Simulation summary

Within DFT-r2SCAN, HfZnSr2S5 (space group Cmc2_1) is found to have an atomic volume of 22.8 Å^3/atom.

MnCaO2 (space group P2_1/m) was studied in r2SCAN+U, where its atomic volume equals 12.3 Å^3/atom.

Cu2YLa3O8 (space group P4mm) was studied in r2SCAN+U, where its atomic volume equals 13.8 Å^3/atom.

Within r2SCAN+U, CrGaNiO4 (space group Imma) is found to have an atomic volume of 10.1 Å^3/atom.

Ca3SiN3F (space group C2/c) was studied in DFT-r2SCAN, where its atomic volume equals 13.7 Å^3/atom.

Pd3K4CsF12 (space group Im-3) was studied in DFT-r2SCAN, where its atomic volume equals 18.6 Å^3/atom.

Within DFT-r2SCAN, NbGe2 (space group P6222) is found to have an atomic volume of 16.2 Å^3/atom.

Sc5SbTe4 (space group I4/m) was studied in r2SCAN+rVV10, where its atomic volume equals 25.2 Å^3/atom.

84R-SiC (space group R3m) was studied in DFT-r2SCAN, where its atomic volume equals 10.3 Å^3/atom. In the lab, it shows a volume of 10.35 Å³/atom (diffraction).

Pt2Ti5C3 (space group R-3m) was studied in DFT-r2SCAN, where its atomic volume equals 12.5 Å^3/atom.

Within r2SCAN+rVV10, RuTlO4Cl (space group C2/m) is found to have an atomic volume of 18.9 Å^3/atom.

SrCaO2H2Br2 (space group P3m1) was studied in DFT-r2SCAN, where its atomic volume equals 18.7 Å^3/atom.

SnIn2Pd2RhY3 (space group Amm2) was studied in DFT-r2SCAN, where its atomic volume equals 21.5 Å^3/atom.

Within DFT-r2SCAN, CrWAsO (space group P4/nmm) is found to have an atomic volume of 17.4 Å^3/atom.

C34H18O20Sr5 (space group P-1) was studied in r2SCAN+rVV10, where its atomic volume equals 10.9 Å^3/atom.

Within DFT-r2SCAN, Sc5Co2Te (space group I4/mcm) is found to have an atomic volume of 19.9 Å^3/atom.

Within DFT-r2SCAN, ZnPt5 (space group Cmmm) is found to have an atomic volume of 14.9 Å^3/atom.

MnTlGeCl6 (space group P312) was studied in r2SCAN+U+rVV10, where its atomic volume equals 27.8 Å^3/atom.

La2Pt3GaSi4 (space group P-4m2) was studied in DFT-r2SCAN, where its atomic volume equals 18.4 Å^3/atom.

AlInLa (space group P-6m2) was studied in DFT-r2SCAN, where its atomic volume equals 27.6 Å^3/atom.

Within DFT-r2SCAN, BeMgLiH5 (space group C2/c) is found to have an atomic volume of 9.1 Å^3/atom.

Within r2SCAN+U, Ti7Cr2O17 (space group P-1) is found to have an atomic volume of 10.4 Å^3/atom.

IrLa2O5 (space group I4/m) was studied in DFT-r2SCAN, where its atomic volume equals 15.0 Å^3/atom.

Sr8ZnIn2 (space group C2/m) was studied in DFT-r2SCAN, where its atomic volume equals 40.7 Å^3/atom.